Simulation summary

crystal	space group	case	method	bulk modulus [GPa]	experiment
Cd₃Mg₄S₄Se₃	R3m	-	SevenNet-l3i5+D3(BJ) (machine-learned potential)	53	-
Mn2Ni4TlGa	R-3m	-	MACE-MPA-0 (machine-learned potential)	127	-
FeCoMn	P3m1	-	PET-OMat-S (machine-learned potential)	189	-
bcc Fe	Im-3m	at 2 GPa	MACE-MPA-0 (machine-learned potential)	205	Fe (Im-3m): bulk modulus 162 GPa (high-pressure X-ray diffraction)